Simulation summary

Formula	Space group	System	Theory	Remark	Result	measured
LaCoInGa	Cmmm	-	MACE-MPA-0 (machine-learned potential)	-	lowest zone-center optical phonon frequency (negative if imaginary) 49.78 cm⁻¹	-
CdSc2O4	Fd-3m	-	PBE	-	calculated minimum direct energy gap 2.742 eV	-
ordered W<sub>0.5</sub>Mo<sub>0.5</sub>S<sub>1.5</sub>Se<sub>0.5</sub>	P3m1	+1.2% biaxial strain in the (0001) plane	r2SCAN+D3(BJ)	-	harmonic average of the effective mass of holes over crystal directions 0.683 m_0; strain energy 4.387 meV/atom; average in-plane stress (tensile positive) 3.257 GPa	-
LaSbO<sub>3</sub>	P2<sub>1</sub>/m	on the lattice of LaAsO3	HSE06	-	calculated minimum direct energy gap 2.039 eV	-
alpha-Zr	P6<sub>3</sub>/mmc	-2.4% biaxial strain in the (0001) plane	PBEsol	-	volume per atom 21.9 Å^3/atom	unstrained Zr (P63/mmc): volume = 23.28 Å³/atom (diffraction)
ordered MoS<sub>1.5</sub>Se<sub>0.5</sub>	-	two-dimensional structure	PBE	-	mean in-plane stiffness (2D Young's modulus) 121.3 N/m	-
Cs4HgCdTe2	R-3m	-2% biaxial strain in the (0001) plane	HSE06@PBE	-	calculated minimum direct energy gap 2.367 eV	-
HfC	P6<sub>3</sub>mc	-	r²SCAN	-	ρ 10.16 g cm⁻³; average nearest-neighbor distance ⟨d<sub>NN</sub>⟩ 2.152 Å; cell parameter a 3.640 Å; c-axis lattice parameter 10.85 Å; Hf-site bond length averaged over the 4 nearest neighbours 2.170 Å	HfC (fcc, Fm-3m): density = 12.76 g/cm³
NaCl-type BaSe	-	-	GW (G₀W₀@PBE)	-	calculated E<sub>g</sub> 3.19 eV	band gap = 3.58 eV
ordered PbS<sub>0.125</sub>Se<sub>0.875</sub>	Amm2	-	RPBE	doubtful: the gap is so narrow that the bands may be inverted	harmonic average of the effective mass of holes over crystal directions 0.095 m_0	-
SnGeSi	P3m1	-	PET-MAD-S 1.6 (machine-learned potential)	-	volume per atom 25.7 Å^3/atom	-
Na<sub>2</sub>Zn<sub>2</sub>CTe	Pmm2	-	PBEsol	-	E<sub>form</sub> 0.09 eV atom⁻¹	-
Co<sub>7</sub>Cu	C2/m	-0.5% uniaxial strain along [001]	PBEsol	-	cell parameter a 7.776 Å; unit-cell edge length b 3.504 Å; c-axis lattice parameter 6.944 Å; ρ 9.332 g cm⁻³; average nearest-neighbor distance ⟨d<sub>NN</sub>⟩ 2.434 Å; shortest Cu–neighbor distance in the first coordination shell 2.464 Å	-
CaHfMoO6	P312	-	PBEsol	-	volume per atom 13.2 Å^3/atom	-
SnHfO<sub>4</sub>	I4<sub>1</sub>/a	-	HSE06@PBE	-	calculated minimum direct energy gap 4.840 eV	-
KHgAs	P63mc	on the lattice of KSnAs	PBEsol	doubtful	density of states within about 0.2 eV of the Fermi energy 0.461 states/eV per atom	-
Bi-I	-	+1.5% biaxial strain in the (0001) plane	PBEsol	-	out-of-plane strain normal to (0001) -1.735 %	-
ordered Hf<sub>0.5</sub>Zr<sub>0.5</sub>SiO<sub>4</sub>	C222	-	PBE	-	longest Zr–X distance (X = first-shell neighbor) 2.188 Å	-
MgSn<sub>4</sub>S<sub>3</sub>Se<sub>2</sub>	Cm	-	PBE	-	volume per atom 25.3 Å^3/atom	-
Fe<sub>6</sub>Co	C2/m	-0.8% biaxial strain in the (001) plane	PBE	-	net magnetization 2.31 Bohr magnetons per atom	-
Mg3Zn5S7Se	P3m1	-	LAK	doubtful: it includes the strain energy of another functional's geometry	E<sub>form</sub> -1.29 eV atom⁻¹	-
MnFePBr	-	two-dimensional structure	PBEsol	doubtful	work function 5.18 eV	-
CoNi<sub>3</sub>Si<sub>8</sub>	R-3m	-	SCAN	-	E<sub>form</sub> -0.40 eV atom⁻¹	-
ScCu2InO4	P-3m1	+2% biaxial strain in the (0001) plane, other dimensions held	HSE06	-	calculated minimum direct energy gap 2.918 eV	-
Cd2Sn2S3Te	Pmmm	at 4 GPa	WC	-	volume per atom 22.5 Å^3/atom	-
PdTe<sub>2</sub>	Pa-3	-	PET-OMat-S (machine-learned potential)	-	volume per atom 24.9 Å^3/atom	PdTe2 (P-3m1): volume = 23.90 Å³/atom (113 K, diffraction)
Ga<sub>4</sub>AlNP<sub>4</sub>	R3m	-	PET-OMat-S (machine-learned potential)	-	lowest zone-center optical phonon frequency (negative if imaginary) 56.88 cm⁻¹	-
Ti<sub>4</sub>TaNb<sub>2</sub>Al<sub>9</sub>	Pmmm	+3% biaxial strain in the (010) plane	LDA	-	volume per atom 16.3 Å^3/atom	-
cubic Mo<sub>4</sub>GaSe<sub>8</sub>	-	-	r²SCAN	-	net magnetization 0.08 Bohr magnetons per atom	-
CuAu-ordered Ga<sub>0.5</sub>Al<sub>0.5</sub>As	-	+2% biaxial strain in the (001) plane, other dimensions held	LDA	-	strain energy 8.954 meV/atom; average in-plane stress (tensile positive) 3.084 GPa	-
MoSeTe	Pm	-	rSCAN	doubtful: it includes the strain energy of another functional's geometry	E<sub>form</sub> -0.43 eV atom⁻¹	-
CuPt-ordered In<sub>0.5</sub>Ga<sub>0.5</sub>Sb	R3m	-	PBE+D3(BJ)	without LO-TO splitting	highest optical phonon frequency at Γ 208 cm⁻¹	-